Computed values

| compound | space group | system | theory | remark | result | measured |
|---|---|---|---|---|---|---|
| Sr₂TeBr₂ | P-3m1, #164 | - | r²SCAN+rVV10 | - | density 4.40 g/cm³; energy above competing phases 29 meV/atom; cohesive energy 4.11 eV/atom | - |
| MnF₃ | C2/m, #12 | - | r²SCANh | - | largest atomic moment 3.13 μB; magnetisation 0.00 T; lead of parallel spins over the best other order -21 meV per magnetic atom | MnF3 (monoclinic, C2/c): ordered moment = 4 μB (for Mn, neutron diffraction) |
| K13Fe4O17 | P1 | - | r²SCAN+U | - | energy of formation -1.48 eV per atom | - |
| Ca₂Sb | I4/mmm, #139 | - | r²SCANh | - | volume 31.6 Å³ per atom | Ca2Sb (I4mm): volume = 30.04 Å³/atom (diffraction) |
| Ti2TcO6 | P42/mnm | - | r²SCAN+U | - | energy of formation -2.78 eV per atom | - |
| Li₉Sn₂Si | Pm, #6 | - | the RPA on formation and cohesion (on PBEsol's orbitals) | from white Sn | formation energy by the RPA -0.37 eV per atom | - |
| NaSiH₃ | R3m, #160 | - | r2SCAN | - | volume 14.5 Å³ per atom | - |
| Na₂AuSb | Cmcm, #63 | - | r2SCAN | - | Bader charge of Au -0.71 e | - |
| β-MgPd3 | Pm-3m | - | PBE | - | net moment 0.00 μB per atom | - |
| WOs | Pmma, #51 | spin-unpolarized | PBE | - | density 20.38 g/cm³; cohesive energy 8.31 eV/atom; states at Fermi level 1.06 per eV per atom | - |
| BaMnSi2O6 | P21 | - | r²SCAN+U | - | energy of formation -2.99 eV per atom | - |
| ZrAl₄ | P4/nmm, #129 | - | r2SCAN | - | net moment 0.00 μB per atom | - |
| MnCrO4 | Cmcm | double counting: following, kelvin: 600 | PBEsol+DMFT at 600 K | - | magnetic ions' share of the states at the poorer edge of the gap by DMFT, taken as 0 if there is no gap or a wide band sets it 3 %; mean lasting moment of the Mn atoms by DMFT 4.7 μB | - |
| NaLa₃I₄ | P6₃mc, #186 | - | r²SCAN+rVV10 | - | energy of formation -1.18 eV per atom | - |
| CaYAlO4 | I4mm | - | r2SCAN | - | density 4.67 g/cm³; energy above competing phases 16 meV/atom; cohesive energy 6.53 eV/atom | - |
| LiOs₂ | P-3m1, #164 | - | r2SCAN | - | energy of formation 0.30 eV per atom | - |
| CeRuTe | F-43m, #216 | - | r2SCAN | - | calculated band gap 0.21 eV | - |
| SrAl2 | Imma | - | r2SCAN | - | density 3.12 g/cm³; energy above competing phases -9 meV/atom; cohesive energy 3.29 eV/atom; states at Fermi level 0.17 per eV per atom | density = 3.12 g/cm³ (orthorhombic) |
| ScHfReIr₇ | Amm2, #38 | - | r2SCAN | - | calculated band gap 0.00 eV | - |
| LiBC₂O₆ | Pnn2, #34 | - | PBE0 | - | calculated least direct gap 8.46 eV; density 2.32 g/cm³ | - |
| Li8MnO6 | R-3 | - | r2SCAN | - | largest atomic moment 2.57 μB; magnetisation 0.00 T; lead of parallel spins over the best other order -1 meV per magnetic atom | - |
| W₃Se₂Br₁₂ | C2/m, #12 | - | r²SCAN+rVV10 | - | density 5.21 g/cm³; energy above competing phases 33 meV/atom; cohesive energy 3.37 eV/atom | - |
| KPt3AlO8 | R-3m | - | r2SCAN | - | net moment 0.00 μB per atom | - |
| Li3Co2(PO4)(P2O7) | P1 | - | r²SCAN+U | - | calculated least direct gap 3.84 eV | - |
| GdMg₈Ag | C2/m, #12 | - | r2SCAN | - | largest atomic moment 7.39 μB; magnetisation 0.00 T; size of the spin polarisation at Fermi level 0.0 %; lead of parallel spins over the best other order -7 meV per magnetic atom | - |
| CuTiF₆ | P4/mmm, #123 | - | r²SCAN+U | - | calculated band gap 0.00 eV | - |
| BaMn3CuAs3 | Cmmm | - | r2SCAN | - | energy of formation -0.68 eV per atom | - |
| Hg4O2BrF | P1 | - | HSE06 | - | calculated least direct gap 1.73 eV | - |
| Ca₂SbI | Pnma, #62 | - | r2SCAN | - | calculated band gap 1.60 eV | - |
| enargite-type Cu₃PS₄ | - | - | r²SCAN+rVV10 | - | density 4.29 g/cm³; cohesive energy 3.91 eV/atom | - |
| Na₆VH₈ | Fm-3m, #225 | - | r2SCAN | - | density 1.62 g/cm³; energy above competing phases -4 meV/atom; cohesive energy 2.28 eV/atom | - |
| Ru₂TiSb | I4/mmm, #139 | - | PBE | - | largest atomic moment 0.40 μB; magnetisation 0.17 T; size of the spin polarisation at Fermi level 77 %; lead of parallel spins over the best other order 2 meV per magnetic atom | - |